Within LDA, orthorhombic SnSi3Ge4 (Fmm2, #42) is found to have a mean atomic volume of 22.1 Å^3/atom. Within WC, a Sb_Se center in monoclinic MnSe2O6 (P21/c, #14) (12.5% Sb) (remark: doubtful) is found to have a calculated width of the largest electronic gap close to E_F of 0.699 eV. tetragonal Sr2TiSnO6 (P4/mmm, #123) was studied in PBEsol (remark: doubtful), where its directional harmonic mean hole mass ⟨1/m_h*⟩⁻¹ equals 1.092 m₀. In the lab, KCl (Fm-3m) shows a band gap of 8.7 eV (rock salt, mostly low-temperature values). Within HSE06@PBE, rock-salt KCl is found to have a calculated direct band gap of 6.479 eV. As measured, bulk AlN (zincblende, F-43m) has a band gap of 5.4 eV (indirect). Within HSE06@PBE, the (110) surface plane of zinc-blende AlN (4.6 Å film) is found to have a calculated band gap of 2.90 eV. The (100) surface plane of tetragonal Al3PAs2 (I-4m2, #119) (10.0 Å film) was studied in r2SCAN+D3(BJ), where its EA equals 4.49 eV. Within PBEsol, a Sb_Pb center in a sheet of PbSn3O4 (1 in 4) (remark: doubtful) is found to have a net magnetic moment of the simulation cell (spin only) of 0.495 μB and a largest local magnetic moment (spin contribution) of 0.020 μB. Within HSE06@PBE, the (110) surface of CaCl2 (Fm-3m) (9.4 Å film) is found to have an ionization energy of 7.27 eV. A neutral W vacancy in scheelite SrWO4 (I41/a) (24-atom cell) was studied in LAK, where its net magnetic moment of the simulation cell (spin only) equals 6 μB and its largest local magnetic moment (spin contribution) equals 1.356 μB. As measured, the (110) surface of InP (F-43m) has an ionisation energy of 5.69 eV ((110) face, photothreshold). Within HSE06@PBE, the (110) surface plane of zinc-blende InP (F-43m, #216) (16.7 Å film) is found to have an ionization energy of 5.56 eV. Within PBE, HfTa3Se7O (Pmm2) is found to have a calculated band gap of 0.00 eV. Within HSE06, a sheet of tetradymite-type Sb2SeTe2 (R-3m) (2 layers) is found to have an EA of 4.28 eV. A neutral Al_In center in trigonal ScInAlN3 (P3m1, #156) (24-atom cell, from the pure elements) was studied in PET-OMat-S (machine-learned potential), where its defect formation energy equals -2.56 eV. As measured, bulk MgTe (F-43m) has a band gap of 3.6 eV. Within HSEsol, the (10-10) surface plane of NiAs-type MgTe (14.7 Å film) is found to have a calculated direct band gap of 2.185 eV. Within PBE, La2Pt4Ga3Al3 (P6/mmm) (remark: doubtful: it includes the strain energy of another functional's geometry) is found to have a heat of formation of -0.88 eV per atom. A neutral As_i center in rhombohedral In2NAs (R3m, #160) (28-atom cell, from the pure elements) was studied in PET-OMAD-S (machine-learned potential), where its defect formation energy equals 1.40 eV. Within PBE, cubic FeIn2O4 (Fd-3m, #227) is found to have a net spin moment of 0.59 μB per atom. A Ta_Mo center in hexagonal WMoSe4 (P-6m2, #187) (1 in 4) was studied in rev-vdW-DF2, where its ΔE_sub equals -0.29 eV. A slab model of the (100) surface of WO2 (about 10 Å thick) was studied in PBEsol, where its unit-cell edge length a equals 2.678 Å, its b lattice parameter equals 4.966 Å, its average nearest-neighbor distance ⟨d_NN⟩ equals 1.937 Å and its z_max − z_min of the atomic positions equals 10.06 Å. A neutral Te vacancy (site 3 of 3) in Sn4Ge2Se3Te3 (P3m1) (36-atom cell, from the pure elements) was studied in PBEsol, where its defect formation energy equals 2.00 eV. A neutral V_La center in tetragonal LaSbTe (P4/nmm, #129) (24-atom cell) was studied in PBEsol (remark: doubtful), where its DOS near E_F (about ±0.4 eV) equals 0.497 states/eV per atom. Within PBEsol, a 2D sheet of TaSnS4 (remark: doubtful) is found to have a DOS near E_F (about ±0.4 eV) of 0.305 states/eV per atom. Within PET-OMat-S (machine-learned potential), the (001) surface of Ba2CuO3 (Immm) (13.0 Å film) is found to have a γ_surf of 0.37 J/m^2. Within HSE06@PBE, the (100) surface of KAlF4 (I-4m2) (7.3 Å film) is found to have a calculated band gap of 8.58 eV.